C12H4F4I2N2 (P-1): theory against experiment

Volume
- experiment: 14.49 Å³/atom (150 K, diffraction)
- calculated, r²SCAN+rVV10: 13.65 Å³/atom